First-principles data

tetragonal AuSbF$_{2}$Br$_{2}$ [P4mm] | PBE+D3(BJ) | energy of formation: -1.12 eV per atom
B2AsSb [P3m1] | WC | bulk modulus: 111 GPa
hexagonal Ba$_{5}$Ni$_{5}$Sb [P$\bar{6}$m2] | PBE | energy of formation: -0.16 eV per atom
trigonal MgZnSe$_{2}$ [P3m1] | LDA | volume: 24.2 Å³ per atom
Al2PN [P-4m2] | PBE | density: 2.725 g/cm³ | mean distance to the nearest neighbour: 2.074 Å | lattice constant a: 3.501 Å | lattice constant c: 4.918 Å | mean distance from the Al site to its 4 nearest neighbours: 2.150 Å
rhombohedral Ni$_{2}$SSe [R$\bar{3}$m] | vdW-DF | elastic Debye temperature: 341.4 K
2H delafossite CuInO$_{2}$, (0001)-plane biaxial strain: -1.2% | PBEsol (remark: doubtful) | shortest distance from O to its first shell of neighbours: 1.839 Å | longest distance from O to its first shell of neighbours: 1.839 Å
hexagonal GeTe [P6$_{3}$/mmc] | LAK | bulk modulus: 42 GPa [lab value: GeTe (R3m): bulk modulus = 36.7 GPa (resonant ultrasound spectroscopy at room temperature)]
InCuF2Cl2 [P4mm] | PBE+D3(BJ) | energy of formation: -1.28 eV per atom
GeSnO4 [Pmn21] | GW (G₀W₀@PBE) | calculated band gap: 2.62 eV
trigonal Sn$_{2}$SSe$_{3}$ [P3m1], (0001)-plane biaxial strain: -2.25% | PBE+D3(BJ) | lattice constant a: 3.712 Å | lattice constant c: 12.17 Å | density: 5.790 g/cm³ | mean distance to the nearest neighbour: 2.663 Å | shortest distance from S to its first shell of neighbours: 2.601 Å | longest distance from S to its first shell of neighbours: 2.601 Å
cubic InBSH$_{4}$ [F$\bar{4}$3m] | PET-MAD-S 1.6 (machine-learned potential) | volume: 9.9 Å³ per atom
WTe2, sheet | r2SCAN | density of states within about 0.2 eV of the Fermi level: 0.125 states/eV per atom
orthorhombic Cu$_{6}$SnGa [Pmm2] | PET-MAD-S 1.6 (machine-learned potential) | bulk modulus: 118 GPa
triclinic As$_{2}$S$_{3}$ [P$\bar{1}$], uniaxial strain ε = -1.5% along [100] | PBE+D3(BJ) | hole mass (harmonic mean over directions): 1.288 m_e | energy relative to the unstrained cell: 0.462 meV/atom | uniaxial stress, positive in tension: -0.418 GPa
half-Heusler TiFeTe | r2SCAN | elastic constant C44: 70.58 GPa | Poisson's ratio (Hill average): 0.275 | longitudinal speed of sound in a polycrystal: 5.915 km/s | transverse speed of sound in a polycrystal: 3.298 km/s | elastic Debye temperature: 428.1 K
hexagonal Lu$_{3}$Ni$_{11}$B$_{4}$ [P6/mmm] | PBE | lattice constant a: 4.905 Å | lattice constant c: 10.06 Å
buetschliite (K$_{2}$CaC$_{2}$O$_{6}$), (0001)-plane biaxial strain: -1.5% | LDA | hole mass (harmonic mean over directions): 1.930 m_e | energy relative to the unstrained cell: 2.661 meV/atom | mean in-plane stress, positive in tension: -2.222 GPa
orthorhombic YIn$_{2}$N$_{3}$ [Immm], (001)-plane biaxial strain: +1.6% | GW (G₀W₀@PBE) | calculated smallest direct gap: 0.757 eV
hexagonal RbC$_{8}$ [P6/mmm] | r²SCAN+D4 (remark: doubtful: it includes the strain energy of another functional's geometry) | energy of formation: -0.11 eV per atom [lab value: RbC8 (Fddd): formation enthalpy = -48.5 kJ/mol (from graphite and excess metal)]
NbVN2 [Pmm2], -0.5% uniaxial strain along [100] | PBEsol | density of states within about 0.4 eV of the Fermi level: 0.188 states/eV per atom | energy relative to the unstrained cell: 0.411 meV/atom | uniaxial stress, positive in tension: -2.607 GPa
monoclinic TaVS$_{5}$ [Pm] | PBE | density: 4.187 g/cm³ | mean distance to the nearest neighbour: 2.327 Å | lattice constant a: 4.633 Å | lattice constant b: 4.434 Å | lattice constant c: 7.611 Å | β of the conventional cell: 95.88 °
monoclinic Ga$_{6}$P$_{2}$AsSb$_{3}$ [Pm] | PET-MAD-S 1.6 (machine-learned potential) | shear modulus (Hill average): 36.47 GPa | Young's modulus (Hill average): 90.70 GPa | Poisson's ratio (Hill average): 0.243 | Vickers hardness (empirical estimate): 5.507 GPa | longitudinal speed of sound in a polycrystal: 4.579 km/s | transverse speed of sound in a polycrystal: 2.666 km/s
orthorhombic Sb$_{2}$S$_{3}$ [Pnma] | PET-OMAD-S+D3(BJ) (machine-learned potential) | volume: 21.8 Å³ per atom [lab value: volume = 24.22 Å³/atom (128 K, diffraction)]
orthorhombic Pb$_{2}$ZrHfO$_{6}$ [Amm2] | PBE | density: 8.765 g/cm³ | mean distance to the nearest neighbour: 2.113 Å | lattice constant a: 8.315 Å | lattice constant b: 5.897 Å | lattice constant c: 6.029 Å | mean distance from the Hf site to its 5 nearest neighbours: 2.085 Å
magnesite (MgCO$_{3}$) [R$\bar{3}$c], (0001)-plane biaxial strain: +3% | GLLB-SC | calculated smallest direct gap: 8.947 eV
tetragonal YSc$_{2}$InN$_{4}$ [I$\bar{4}$m2] | MACE-MPA-0 (machine-learned potential) (remark: without LO-TO splitting) | top optical phonon: 491 cm⁻¹
BaNiSnTe4 [I-4], +1.5% biaxial strain in the (001) plane, other dimensions held | PBE | density of states within about 0.2 eV of the Fermi level: 0.430 states/eV per atom | energy relative to the unstrained cell: 2.335 meV/atom | mean in-plane stress, positive in tension: 0.785 GPa
monoclinic TiBr$_{4}$ [C2/c], (001)-plane biaxial strain: -1.2% | PBE+D3(BJ) | mean electron mass: 3.68 electron masses
GeS, sheet | PBEsol | mean distance to the nearest neighbour: 2.380 Å | height between the outermost atoms: 2.401 Å | lattice constant a: 3.753 Å | lattice constant b: 3.975 Å | mean distance from the S site to its 3 nearest neighbours: 2.473 Å
cubic SrRuO$_{3}$ [Pm$\bar{3}$m], P = 7.5 GPa | HSE06 | calculated band gap: 0.00 eV [lab value: SrRuO3 (Pnma) at ambient pressure: band gap = 0 eV (a metal, no gap)]
orthorhombic WTiO$_{4}$ [Cmmm] | PBEsol | density of states at the Fermi level: 0.627 states/eV per atom